Simulation summary

MnFe4Co2Pt (I4/mmm) was studied in r²SCAN, where its calculated band gap equals 0.00 eV.
NaSrSb (P63/mmc) was studied in HSE12, where its calculated band gap equals 0.47 eV.
Within HSE06+D3(BJ), HfSnSe2Te2 (P3m1) (pressure: 6 GPa) is found to have a calculated band gap of 0.00 eV.
Within M08-HX, ZnO (P3m1) (+1.2% biaxial strain parallel to (0001)) is found to have a calculated band gap of 5.86 eV. In the lab, unstrained ZnO (adamantine, P63mc) shows a band gap of 3.3 eV (300 K).
Within HSE06, CrB2 (R-3m) (-1.2% biaxial strain parallel to (10-10)) is found to have a calculated band gap of 0.00 eV. Experimentally, unstrained CrB2 (P6/mmm) has a band gap of 0 eV (a metal, no gap).
Zr6SnBi2 (P-62m) was studied in HISS, where its calculated band gap equals 0.00 eV.
Within GGA-PBEsol, Fe2AlB2 (Cmmm) (+2.4% uniaxial strain along [100]) is found to have a calculated band gap of 0.00 eV. In experiments on unstrained Fe2AlB2 (Cmmm), the band gap is 0 eV (metallic, no gap).
Within DSH, CH8AsN3O4 (P21/c) is found to have a calculated band gap of 8.26 eV.